Calculated properties

Compound & Space group & System & Functional & Remark & Result & experiment \\
\hline
intermetallic CrAu$_4$ & I4/m & AFM, alternating (001) planes & PBEsol & - & density of states within about 0.4 eV of the Fermi level 0.394 states/eV per atom; largest spin moment on one atom 4.062 μB & CrAu4 (Au4X structure, I4/m): ordered moment 3.2 μB (for Cr, literature magnetic measurement) \\
L12 La3In & Pm-3m & +2% biaxial strain in the (110) plane & PBE & - & density of states within about 0.2 eV of the Fermi level 1.483 states/eV per atom; energy relative to the unstrained cell 5.535 meV/atom; mean in-plane stress, positive in tension 1.324 GPa & - \\
ScCu2InO4 & P2/m & +0.5% biaxial strain in the (001) plane & PBE & - & longest distance from In to its first shell of neighbours 2.236 Å; strain normal to the (001) plane -0.303 % & - \\
Ga$_3$AlN$_2$P$_2$ & Cmm2 & +2.4% (001) biaxial strain & PBEsol & - & lattice constant a 7.180 Å; lattice constant b 7.206 Å; lattice constant c 4.808 Å; density 4.354 g/cm³; mean distance to the nearest neighbour 2.087 Å; shortest distance from N to its first shell of neighbours 1.969 Å & - \\
intermetallic ScFe$_3$Co$_8$Ga$_4$ & R-3m & - & PBE & - & magnetic moment 0.94 μB per atom & - \\
TaSi$_5$C$_6$ & P3m1 & - & PBE & without LO-TO splitting & highest zone-center phonon 867 cm⁻¹ & - \\
Li8IrO6 & P63cm & - & PBE & - & density 3.861 g/cm³; mean distance to the nearest neighbour 1.940 Å; lattice constant a 5.610 Å; lattice constant c 10.85 Å; mean distance from the Ir site to its 4 nearest neighbours 2.008 Å & - \\
Ag & Fm-3m & - & PET-OMat-S (machine-learned potential) & - & bulk modulus 87 GPa & bulk modulus 103.6 GPa (fcc, 298 K) \\
CoNiB2 & Pmn21 & - & PET-OMat-S (machine-learned potential) & - & volume 7.9 Å³ per atom & - \\
scandium gallium aluminum nitride Sc$_2$GaAl$_3$N$_6$ & Cm & - & MACE-MPA-0 (machine-learned potential) & - & formation energy -1.21 eV per atom & - \\
NbMo$_2$S$_3$Se$_3$ & P3m1 & +2.25% (0001) biaxial strain & r2SCAN+D3(BJ) & - & lattice constant a 3.367 Å; lattice constant c 18.43 Å; density 5.670 g/cm³; mean distance to the nearest neighbour 2.485 Å; shortest distance from Nb to its first shell of neighbours 2.463 Å; longest distance from Nb to its first shell of neighbours 2.590 Å & - \\
Mn2SSe & P3m1 & - & rSCAN & not the ground state & largest spin moment on one atom 4.395 μB & - \\
NiAs-type MoN & P6$_3$/mmc & - & optB86b-vdW & doubtful: the k-mesh, or the interpolation on it, may be too coarse & density of states within about 0.2 eV of the Fermi level 0.471 states/eV per atom & - \\
strontium tin zirconium oxide Sr$_3$SnZr$_2$O$_9$ & Cmmm & under 12 GPa & vdW-DF-C09 & - & hole mass (harmonic mean over directions) 1.140 m_e & - \\
Hg$_2$Cd$_2$S$_3$Se & P3m1 & - & PBE+D3 & - & elastic constant C44 11.42 GPa; Poisson's ratio (Hill average) 0.383; longitudinal speed of sound in a polycrystal 3.400 km/s; transverse speed of sound in a polycrystal 1.481 km/s; elastic Debye temperature 166.7 K & - \\
GeBi$_2$Te$_4$ & - & freestanding sheet, -1% in-plane uniaxial strain perpendicular to the shortest lattice vector & revPBE & doubtful & ionization energy 4.58 eV & - \\